{"compound": "cubic Zn2ScHf", "space_group": "Fm-3m, cubic", "method": "HSE", "elastic constant C44 [GPa]": 89.33, "Poisson's ratio (Hill average)": 0.253, "longitudinal speed of sound in a polycrystal [km/s]": 4.651, "transverse speed of sound in a polycrystal [km/s]": 2.673, "elastic Debye temperature [K]": 334.9}
{"compound": "orthorhombic Zr3MgN", "space_group": "Pmmm, orthorhombic", "system": "-3.6% biaxial strain in the (100) plane", "method": "HSE", "remark": "without LO-TO splitting", "highest zone-center phonon [cm-1]": 683}
{"compound": "NiAgPb4", "space_group": "P4/mmm", "method": "HSE", "density of states within about 0.2 eV of the Fermi level [states/eV per atom]": 0.452}
{"compound": "tetragonal Mg2PtSrSi", "space_group": "I4mm, tetragonal", "method": "r²SCAN", "computed band gap [eV]": 0.00}
{"compound": "BaSrCuAs2", "space_group": "Cmc21", "system": "+4.5% shear strain between [001] and [010]", "method": "r²SCAN", "remark": "doubtful: it relaxed to a cell whose proportions differ from the given one's by over 8%", "lowest optical phonon at the zone centre (negative if imaginary) [cm⁻¹]": 43.17}
{"compound": "trigonal Bi4Sb2S3", "space_group": "P-3m1, trigonal", "system": "+2.25% biaxial strain in the (0001) plane, other dimensions held", "method": "HSE06+D3", "lowest optical phonon at the zone centre (negative if imaginary) [cm⁻¹]": -83.53}
{"compound": "hexagonal AuNiSr2P2", "space_group": "P-6m2, hexagonal", "method": "WC", "formation energy [eV/atom]": -0.89}
{"compound": "InGa2B2Sb5", "space_group": "R3m", "method": "PET-OMAD-S (machine-learned potential)", "formation energy [eV/atom]": 0.27}
{"compound": "monoclinic HgPb2O2Cl2", "space_group": "C2/m, monoclinic", "method": "r²SCAN", "mean distance from Pb to its 3 nearest neighbours [Å]": 2.396}
{"compound": "trigonal ordered Cd0.125Hg0.125Zn0.75Se", "space_group": "P3m1, trigonal", "method": "AK13", "electron effective mass [m_e]": 0.23}
{"compound": "monoclinic NbAlO4", "space_group": "P2/c, monoclinic", "method": "r²SCAN", "electron effective mass [m_e]": 1.45}
{"compound": "tetragonal Sn3HfO8", "space_group": "P-4m2, tetragonal", "system": "-1.5% uniaxial strain along [001]", "method": "r²SCAN", "remark": "without LO-TO splitting", "highest zone-center phonon [cm-1]": 754}
{"compound": "monoclinic Zn5MgS4Te2", "space_group": "Cm, monoclinic", "method": "PBEsol+D3", "remark": "doubtful: it includes the strain energy of another functional's geometry", "formation energy [eV/atom]": -0.65}
{"compound": "triclinic HfS2Br2", "space_group": "P-1, triclinic", "method": "PET-MAD-S 1.6+D3(BJ) (machine-learned potential)", "volume [Å³/atom]": 25.8}
{"compound": "Co2FeGa", "space_group": "P4/mmm", "method": "BLYP", "magnetic moment [μB/atom]": 1.25, "expt.": "Co2FeGa (Fm-3m): saturation moment per atom 1.292 μB"}
{"compound": "tetragonal CdPt5P", "space_group": "P4/mmm, tetragonal", "method": "rSCAN", "remark": "doubtful: it includes the strain energy of another functional's geometry", "formation energy [eV/atom]": -0.40}
{"compound": "gamma-TeO2", "space_group": "P2_12_12_1, orthorhombic", "system": "+3% shear strain between [010] and [001]", "method": "HSE", "computed band gap [eV]": 4.24, "expt.": "TeO2 (P41212): optical gap 3.69 eV (from a Tauc plot for an indirect gap, at room temperature, by diffuse reflectance, on a powder)"}
{"compound": "CaY3Pt4Zn2", "space_group": "C2", "method": "r²SCAN", "lowest optical phonon at the zone centre (negative if imaginary) [cm⁻¹]": 74.49}
{"compound": "In3AlP2Sb2", "space_group": "Pm", "method": "GGA-PBEsol", "formation energy [eV/atom]": -0.16}
{"compound": "orthorhombic Hf2N2S", "space_group": "Immm, orthorhombic", "system": "-3.6% uniaxial strain along [010], other dimensions held", "method": "r²SCAN", "energy relative to the unstrained cell [meV/atom]": 21.71, "uniaxial stress, positive in tension [GPa]": -11.81}
{"compound": "rutile GeO2", "space_group": "P4_2/mnm, tetragonal", "method": "SOGGA11", "volume [Å³/atom]": 9.5, "expt.": "volume 9.26 Å³/atom (diffraction)"}
{"compound": "tetragonal Sr2OTe", "space_group": "P4/nmm, tetragonal", "method": "revPBE0", "computed band gap [eV]": 3.58}
{"compound": "Au3In", "space_group": "Pmmn", "system": "-1% uniaxial strain along [001]", "method": "GGA-PBEsol", "remark": "without LO-TO splitting", "highest zone-center phonon [cm-1]": 158}
{"compound": "trigonal ordered In0.5Ga0.5S0.75Te0.25", "space_group": "P3m1, trigonal", "method": "HSE06+D3(BJ)", "computed smallest direct gap [eV]": 1.117, "hole mass (harmonic mean over directions) [m_e]": 0.281}